First-principles data

formula & symmetry & system & functional & remark & atomic volume [Å3/atom] & observed \\
\hline
MnS₂ (manganese disulphide) & Pnnm & -1.5% axial strain in the [100] direction & AM05 & - & 13.3 & unstrained MnS2 (Pa-3): volume 18.76 Å³/atom (diffraction) \\
MgLi₂Sn & Fm3̄m & - & GGA-PBE & - & 18.7 & - \\
Na2TaBiO6 & P4/mmm & - & GGA-PBE & - & 13.6 & - \\
pyrite platinum diphosphide & - & - & GGA-PBE & - & 15.9 & volume 15.40 Å³/atom (diffraction) \\
VMoN2 & P-6m2 & -1% biaxial strain in the (0001) plane & GGA-PBEsol & - & 9.0 & - \\
TiCoCuAl & P4mm & +0.8% biaxial strain in the (001) plane & PET-OMat-S (machine-learned potential) & - & 13.2 & - \\
NbW₃Si₈ & Immm & - & PET-OMat-S (machine-learned potential) & - & 14.0 & - \\
ScAlN2 & Pna21 & at 9 GPa & PET-MAD-S 1.6 (machine-learned potential) & - & 11.1 & - \\
L12 TaCo3 & Pm-3m & at 4.5 GPa & GGA-PBE & - & 11.9 & TaCo3 (Pm-3m) at ambient pressure: volume 12.36 Å³/atom (diffraction) \\
HfTi2SiO8 & Pmmm & - & LAK & - & 10.6 & - \\
YNiAl₃ & Pnma & - & GGA-PBE & - & 17.6 & - \\
InGa₃Se₃S & P3m1 & +2% (0001) biaxial strain & r2SCAN+rVV10 & - & 25.6 & - \\
CoPtNi₂ & Pmmm & - & SevenNet-0 (machine-learned potential) & - & 12.1 & - \\
rock salt titanium(IV) carbide & - & - & rSCAN & - & 10.1 & volume 10.13 Å³/atom (diffraction) \\
TaWMo₂N₄ & P3m1 & -0.5% axial strain in the [0001] direction & PET-OMat-S (machine-learned potential) & - & 10.3 & - \\
FeNiO₂ & C2/m & -1.5% axial strain in the [010] direction & CHGNet 0.3.0 (machine-learned potential) & doubtful: it relaxed to a cell whose proportions differ from the given one's by over 8% & 9.9 & - \\
KLaIrO₄ & I4mm & - & GGA-PBEsol & - & 13.6 & - \\
Pb₂ZrSnO₆ & Imm2 & - & r²SCAN & - & 14.3 & - \\
InGa₂P₂As & Imm2 & -2.4% axial strain in the [100] direction & MACE-MPA-0 (machine-learned potential) & - & 23.4 & - \\
Au₂O₃ (gold sesquioxide) & Fdd2 & - & vdW-DF-C09 & - & 13.1 & volume 12.95 Å³/atom (diffraction) \\
MgCdS₂ & R3m & +3% (101̄0) biaxial strain & GGA-PBE & - & 25.6 & - \\
MoMnO₄ & Cmmm & - & GGA-PBE & doubtful & 10.4 & MoMnO4 (C2/m): volume 14.23 Å³/atom (diffraction) \\
NaKH₂S₂ & Pccm & - & GGA-PBE & - & 24.9 & - \\
CdO (cadmium monoxide) & F4̄3m & - & revPBE & - & 17.5 & CdO (Fm-3m): volume 12.95 Å³/atom (diffraction) \\
Sc6Al2CN & Fm-3m & - & r²SCAN & - & 17.6 & - \\
Sn₂Pb₃Si₃ & Pm & at 1.5 GPa & GGA-PBE & - & 30.7 & - \\
NdS (neodymium monosulfide) & Fm3̄m & - & PBE+U & - & 23.7 & volume 23.33 Å³/atom (diffraction) \\
Zr3Ti3In2C2 & P-4m2 & +2.25% biaxial strain in the (001) plane & GGA-PBEsol & - & 17.3 & - \\
Ba₂Hf₂N₃H₃ & P4̄m2 & - & PET-MAD-S 1.6 (machine-learned potential) & - & 14.9 & - \\
beta′-AgZn & Pm-3m & - & GGA-PBE & - & 16.2 & volume 15.72 Å³/atom (diffraction) \\
ScInN2 & R-3m & at 2 GPa & GGA-PBE & - & 12.1 & - \\
Sn₃PbTe₄ & Pm3̄m & - & GGA-PBE & - & 33.6 & - \\